FrAgCu2Se2 in C2/m, under biaxial strain of +1% in the (010) plane
functional: r2SCAN+D3(BJ)
strain energy E_s: 0.681 meV/atom
average in-plane stress (tensile positive): 0.344 GPa

PtS in P42/mmc, -1.6% biaxial strain in the (110) plane
functional: GGA-PBEsol
calculated bandgap energy: 0.52 eV
lab value: unstrained PtS (tetragonal, B17, P42/mmc): optical gap = 0.8 eV (polycrystal)

BaN2 in I4/mmm
functional: r²SCAN
mean density of states in a window of roughly ±0.2 eV centred on E_F: 0.573 states/eV per atom
mean Fermi speed: 5.311 10⁵ m/s
isotropic shear modulus μ (Hill approximation): 27.56 GPa
polycrystalline Young's modulus (Hill): 72.29 GPa
elastic stiffness constant C11: 84.16 GPa
elastic stiffness constant C12: 62.99 GPa

ordered Si0.5Sn0.5 in Iba2
functional: DFT-LDA
calculated bandgap energy: 0.00 eV

ScInAlN3 in P3m1
functional: OFR2
calculated bandgap energy: 1.82 eV

Rb2CdO2 in I4/mmm
functional: GGA-PBEsol
long-wavelength index of refraction (isotropic average): 1.806

Cd4HgSeTe4 in I-4, uniaxially strained by -2.4% along [110]
functional: Stillinger-Weber (force field)
lowest ω_opt(Γ) (< 0 if imaginary): 65.37 cm-1

ordered GaTe0.5S0.5 in P63mc, P = 4 GPa
functional: HSE06+D3
remark: without LO-TO splitting
highest phonon wavenumber at q = 0 (without LO–TO splitting): 338 cm-1

AlGa3N2Sb2 in P3m1
functional: GGA-PBEsol
formation energy from the elements: -0.08 eV atom⁻¹

TiIrRhIn in I-4m2, under biaxial strain of +0.5% in the (001) plane
functional: GGA-PBEsol
volume per atom: 15.4 Å³/atom

SrCuBiF in P4/nmm
functional: GGA-PBEsol
bulk modulus B: 53 GPa

ZrGeSb in P4/nmm, uniaxially strained by +1% along [001]
functional: GGA-PBEsol
remark: without LO-TO splitting
highest phonon wavenumber at q = 0 (without LO–TO splitting): 217 cm-1

BaZnAl3 in I4mm
functional: r2SCAN+SOC
formation energy from the elements: -0.29 eV atom⁻¹

TaWSe3Te in P3m1, +4.5% shear strain between [0001] and [1-100]
functional: r2SCAN+D3(BJ)
mean distance to the closest neighbouring atom: 2.592 Å
shortest Ta–neighbor distance in the first coordination shell: 2.560 Å
maximum distance from Ta to its first-shell neighbors: 2.768 Å

γ′-Co4N, under biaxial strain of -1.5% in the (111) plane
functional: TASK
mean density of states in a window of roughly ±0.2 eV centred on E_F: 0.897 states/eV per atom
spin polarization around the Fermi energy: -87.36 %
largest single-site spin moment (m_max): 2.063 Bohr magnetons
lab value: Co4N (Pm-3m): ordered moment = 1.48 μB (film, for Co, 300 K, XMCD)

In6TeS5 in Cm
functional: PET-OMAD-S+D3(BJ) (machine-learned potential)
bulk modulus B: 32 GPa